First-principles data

[r2SCAN] YLu5Al2O2 (I4/mmm): density of states within about 0.4 eV of the Fermi level = 0.589 states/eV per atom, highest zone-centre vibration of the computed cell = 434.4 cm⁻¹, energy of mixing from Y3AlO and Lu3AlO in the Pm-3m structure = -0.333 meV/atom
[HISS] Ca6S5Se (C2/m), pressure: 8 GPa: calculated smallest direct gap = 4.250 eV
[WC] HfAuCu4 (F-43m): density of states within about 0.2 eV of the Fermi level = 0.523 states/eV per atom
[MS1] Na2PbBr4 (Cmmm): mean electron effective mass = 0.61 m_e
[AM05] YCoIn2 (Cmcm): volume = 19.9 Å³/atom
[HSE06] Sc3Zn2Ga (P-3m1), under biaxial strain of -0.8% in the (0001) plane: density of states within about 0.2 eV of the Fermi level = 0.496 states/eV per atom, energy relative to the unstrained cell = 1.471 meV/atom, mean in-plane stress, positive in tension = -1.740 GPa
[r2SCAN] CrTe2 (chromium ditelluride) (Pa-3): density of states within about 0.4 eV of the Fermi level = 0.674 states/eV per atom, largest spin moment on one atom = 3.457 μB
[r2SCAN] Sn3Ge3Se3STe2 (Cm): hole mass (harmonic mean over directions) = 0.141 m_e, shear modulus (Hill average) = 18.50 GPa, Young's modulus (Hill average) = 46.21 GPa, highest zone-centre vibration of the computed cell = 243.0 cm⁻¹, Poisson's ratio (Hill average) = 0.249, longitudinal speed of sound in a polycrystal = 3.153 km/s
[r2SCAN+D3(BJ)] Rh3P3I5Br (P31m): density = 6.140 g/cm³, mean distance to the nearest neighbour = 2.463 Å, lattice constant a = 6.428 Å, lattice constant c = 8.435 Å, mean distance from the Br site to its 3 nearest neighbours = 2.680 Å
[PBEsol] Er2PdAg (P4/mmm): formation energy = -0.63 eV/atom
[PBEsol] Ag2HfZn3 (P4/mmm): volume = 15.9 Å³/atom
[r2SCAN] TiS2 (titanium disulfide) (C2/m): volume = 19.4 Å³/atom; vs lab value: TiS2 (P-3m1): volume = 19.14 Å³/atom (diffraction)
[PBEsol] B2 YAl: density of states within about 0.4 eV of the Fermi level = 0.427 states/eV per atom, shear modulus (Hill average) = 38.93 GPa, Young's modulus (Hill average) = 98.02 GPa, elastic constant C11 = 88.33 GPa, elastic constant C12 = 57.53 GPa, elastic constant C44 = 71.06 GPa
[PBEsol] Ba3OSe2 (P-3m1): elastic constant C13 = 33.60 GPa, elastic constant C33 = 73.69 GPa, elastic constant C44 = 31.72 GPa, Poisson's ratio (Hill average) = 0.332, longitudinal speed of sound in a polycrystal = 3.582 km/s, transverse speed of sound in a polycrystal = 1.797 km/s
[vdW-DF2] Sn3SbO4F3 (R3): formation energy = -1.88 eV/atom
[PBEsol] IrO2 (P42/mnm), +2% uniaxial strain along [100]: phonon-limited resistivity at 300 K = 8.1 μΩ cm; vs lab value: unstrained IrO2 (P42/mnm): resistivity = 30 μΩ cm (295 K)